DFT results

Crystal & Space group & Case & expt. & Method & Remark & Result \\
\hline
Be3Zn2S5 & R3m & - & - & PET-OMat-S (machine-learned potential) & without LO-TO splitting & highest zone-center phonon 619 cm⁻¹ \\
VMoO2 & R-3m & - & - & PBEsol & - & volume 10.4 Å³ per atom \\
pyrite-type platinum dibismuthide & - & - & Debye temperature 199 K (cubic beta phase, single crystal, calorimetric, relaxation calorimetry) & PBEsol & - & Poisson's ratio (Hill average) 0.357; longitudinal speed of sound in a polycrystal 3.189 km/s; transverse speed of sound in a polycrystal 1.505 km/s; elastic Debye temperature 171.8 K \\
CaMg3 & Fm-3m & - & - & SCAN & - & density of states within about 0.2 eV of the Fermi level 0.539 states/eV per atom; mean Fermi velocity 6.628 10⁵ m/s \\
CaNiPt$_2$Al$_2$ & Cmmm & - & - & r2SCAN+rVV10 & - & volume 16.4 Å³ per atom \\
PbSi$_2$CGe$_2$ & P3m1 & - & - & HISS & - & bulk modulus 94 GPa \\
LuHf$_2$Ir$_3$Co$_3$In$_3$ & Imm2 & - & - & r2SCAN & not the ground state & density 13.63 g/cm³; mean distance to the nearest neighbour 2.750 Å; lattice constant a 4.541 Å; lattice constant b 13.61 Å; lattice constant c 6.425 Å; mean distance from Lu to its 8 nearest neighbours 2.840 Å \\
In$_3$AlAs$_2$Sb$_2$ & P3m1 & under uniaxial strain of -2% in the [0001] direction & - & GAM & - & lowest optical phonon at the zone centre (negative if imaginary) 30.29 cm⁻¹ \\
Ni2SnSb & P-6m2 & - & - & PBEsol & - & lowest optical phonon at the zone centre (negative if imaginary) 139.5 cm⁻¹; resistivity from phonons at 300 K (in the basal plane) 6.168 μΩ cm; resistivity from phonons at 300 K (along c) 14.39 μΩ cm; electron-phonon coupling constant λ 0.253; electrons' mean free path at 300 K 13.52 nm \\
La2Cu2GeAl & P-6m2 & on the lattice of La2Cu2GeSn & - & SG4 & - & density of states within about 0.2 eV of the Fermi level 0.908 states/eV per atom \\
In$_5$Al$_3$Sb$_8$ & R3m & - & - & r2SCAN & - & density 5.128 g/cm³; mean distance to the nearest neighbour 2.747 Å; lattice constant a 4.533 Å; lattice constant c 88.93 Å; mean distance from the Sb site to its 4 nearest neighbours 2.778 Å \\
Pt2NiCuAl2 & R3m & +6.75% shear strain between [1-100] and [11-20] & - & rMS-RPBEl & - & density of states within about 0.2 eV of the Fermi level 0.522 states/eV per atom; energy relative to the unstrained cell 1.393 meV/atom; shear stress 0.634 GPa \\